BiSb5Te9 in No. 8 / r2SCAN+D3(BJ) / lattice constant a 22.35 Å / lattice constant b 4.296 Å / lattice constant c 10.64 Å / density 6.573 g/cm³ / mean distance to the nearest neighbour 3.031 Å / β of the conventional cell 103.5 °
HfTi4N5 in R-3m, O substituting for N (site 2 of 3), 1 in 20 / DFT-r2SCAN / lattice constant a 3.047 Å / lattice constant c 37.11 Å / mean distance from the doped site to its 6 nearest neighbours 2.213 Å / change in volume per atom 0.174 %
chalcopyrite BCuS2 / DFT-r2SCAN / lattice constant a 4.988 Å / lattice constant c 9.034 Å; vs lab value: a = 5.044, c = 8.947 Å (powder X-ray diffraction)
PbSe2Sn in No. 129 / DFT-PBE / lattice constant a 4.334 Å / lattice constant c 12.33 Å
C5Hf8 in No. 166 / DFT-r2SCAN / lattice constant a 6.543 Å / lattice constant c 15.96 Å
trigonal elemental selenium in No. 154, substitutional Bi, 3.7% Bi doping / r2SCAN+D3(BJ) / lattice constant a 4.311 Å / lattice constant c 5.089 Å / mean distance from the doped site to its 2 nearest neighbours 2.740 Å / change in volume per atom 0.567 %
GeSe2Sn in No. 31, Te replacing Se (next to 3 Sn), 1 of 16 replaced / rev-vdW-DF2 / lattice constant a 4.044 Å / lattice constant b 11.33 Å / lattice constant c 4.500 Å / mean distance from the doped site to its 3 nearest neighbours 2.967 Å / change in volume per atom 1.358 %
titanium monosilicide in No. 62, Zn replacing Si, 25% Zn doping, +2.4% biaxial strain in the (100) plane / DFT-PBE / lattice constant a 6.507 Å / lattice constant b 3.738 Å / lattice constant c 5.131 Å / mean distance from the doped site to its 9 nearest neighbours 2.636 Å / change in volume per atom 1.690 %